Calculated properties

Experiment gives In2Te3 (F-43m) a volume of 35.18 Å³/atom (diffraction). According to PBEsol, In2Te3 in Cm has a volume per atom of 35.0 A^3/atom.
At the PBEsol level, a (112̄0) surface slab of cadmium mercury telluride (CdHgTe₂) (parent-cubic {110} orientation, thickness of about 7 Å, with replacement of the outermost tellurium by selenium) shows an EA of 4.73 eV.